PET-MAD-S 1.6 (machine-learned potential) predicts that CsGeBrI2 [P4/mmm] (on the lattice of CsGeClI2) has a bulk modulus B of 26 GPa.
GGA-PBEsol predicts that cubic double perovskite Ba2YBiO6 has an average volume per atom of 15.7 A^3/atom. As measured, it has a volume of 15.73 Å³/atom (diffraction).
HSEsol gives double perovskite MgPb2TeO6 [Fm-3m, No. 225] a calculated VBM–CBM gap of 3.92 eV.
optB88-vdW predicts that KNbO3 (potassium metaniobate) [Amm2, No. 38] has an average volume per atom of 13.2 A^3/atom. Experiment gives it a volume of 12.94 Å³/atom (diffraction).
DFT-LDA predicts that BAlAsN [P3m1, No. 156] has a bulk modulus B of 156 GPa.
r2SCAN meta-GGA gives SrRu2PbO6 [P4/mmm, No. 123] (at 2 GPa) an average volume per atom of 12.1 A^3/atom.
GGA-PBE predicts that PdPtNi2 [R-3m, No. 166] has a D_calc of 12.92 g/cm^3, an average distance from each atom to its closest neighbor of 2.632 Å, a length of lattice vector a of 2.706 Å, a cell parameter along the c axis of 25.46 Å and an avg. NN distance at the Pd site (12 neighbors) of 2.668 Å.
GGA-PBE predicts that BaSrZr2O6 [Imm2] (+2.4% uniaxial strain along [001], other dimensions held) has a calculated VBM–CBM gap of 3.38 eV.